DFT results

* TiOHCl [Pmm2], -1.6% biaxial strain parallel to (001): LDA calculated energy gap 0.00 eV
* zinc-blende ZnS [F-43m]: PBEsol average high-frequency dielectric constant 6.067, n$_∞$ (orientational average) 2.463, signed birefringence (n$_ε$ − n$_ω$) 0.000 [measured: electronic permittivity = 5.14 (zincblende), refractive index = 2.368 (β, cubic, single crystal, at 589 nm); ZnS (wurtzite, P63mc): size of the birefringence = 0.004 (single crystal, at 1400 nm)]
* Si5Ge3Sn2 [R3m], -0.75% biaxial strain in the (0001) plane: PBE cell parameter a 4.060 Å, c-axis length 50.37 Å, mass density 4.128 g/cm³, mean nearest-neighbour (NN) spacing 2.448 Å, minimum distance from Sn to its nearest neighbors 2.542 Å, maximum first-shell bond length around tin 2.678 Å
* GaBNAs [P-6m2], at 1 GPa: r2SCAN+D3(BJ) V/N 16.7 Å³/atom
* CrAu4 [I4/m], spins alternating (101) planes: PBE electronic DOS in a window of about ±0.4 eV centered on the Fermi energy 0.503 states/eV per atom, largest atomic spin magnetic moment 3.584 μB, energy relative to the FM-initialized state -11.40 meV per Cr atom [measured: CrAu4 (Au4X structure, I4/m): ordered moment = 3.2 μB (for Cr, literature magnetic measurement)]
* Li$_4$Ag$_2$ZnSn [R3m]: MACE-MPA-0 (machine-learned potential) V/N 16.9 Å³/atom
* fluorite-type SrCl$_2$, -2% biaxial strain parallel to (001): PBEsol harmonic average of the effective mass of holes over crystal directions 0.955 m₀, strain energy per atom 5.908 meV atom⁻¹, average in-plane normal stress (+ tensile, − compressive) -1.747 GPa
* TiAs [Fm-3m], -1.5% biaxial strain parallel to (001): optB88-vdW V/N 17.2 Å³/atom